Within r2SCAN+D3(BJ), C5H13N3O3 (P-1, no. 2) (+1% equibiaxial strain in (001)) is found to have a lattice constant a of 6.480 Å, a lattice constant b of 6.745 Å, a lattice constant c of 10.30 Å, a density of 1.279 g/cm³, a mean distance to the nearest neighbour of 1.109 Å and a shortest distance from C to its first shell of neighbours of 1.089 Å. When C5H13N3O3 (P-1) is measured, a = 6.439, b = 6.765, c = 10.527 Å (single crystal, 120 K, single-crystal X-ray diffraction, on the paper's own axes).
Within DFT (LDA), MgSn4S5 (I4/m, no. 87) is found to have a calculated band gap of 0.7 eV.